DFT results

compound & space group & system & theory & volume [Å³/atom] & experimental value \\
\hline
rhombohedral V$_{3}$Cr$_{4}$ & R$\bar{3}$, No. 148 & pressurized to 2.5 GPa & MACE-MPA-0 (machine-learned potential) & 12.3 & - \\
MgAl10O16 & R3m & +1.6% uniaxial strain along [1-100] & rigid-ion Morse (force field) & 9.1 & - \\
Ir3NiGa2 & P-3m1 & - & BEEF-vdW & 13.9 & - \\
tetragonal Nb$_{5}$Au$_{2}$ & I4/mmm, No. 139 & - & PET-OMat-S (machine-learned potential) & 18.1 & - \\
monoclinic Ca$_{3}$WO$_{6}$ & P2$_{1}$/c, No. 14 & under uniaxial strain of +1.2% in the [100] direction & DFT-r2SCAN & 13.0 & unstrained Ca3WO6 (P21/c): volume 12.91 Å³/atom (diffraction) \\
orthorhombic MoTeSe & Pmn2$_{1}$, No. 31 & - & DFT (LDA) & 20.6 & - \\
Ca2SbI & P3m1 & - & PET-OMat-S+D3(BJ) (machine-learned potential) & 37.6 & - \\
orthorhombic Ag$_{2}$CdSnSSe$_{3}$ & Amm2, No. 38 & - & DFT-r2SCAN & 27.3 & - \\
Sr2GeO4 & I4/mmm & - & DFT-r2SCAN & 13.0 & - \\
orthorhombic Cu$_{2}$CdGeS$_{2}$Te$_{2}$ & Ama2, No. 40 & - & DFT-r2SCAN & 24.0 & - \\
monoclinic C$_{2}$H$_{6}$Zn & P2$_{1}$/c, No. 14 & pressurized to 1 GPa & PBEsol+D3(BJ) & 8.0 & - \\
rhombohedral CBrAs & R3m, No. 160 & - & MACE-MPA-0+D3(BJ) (machine-learned potential) & 35.6 & - \\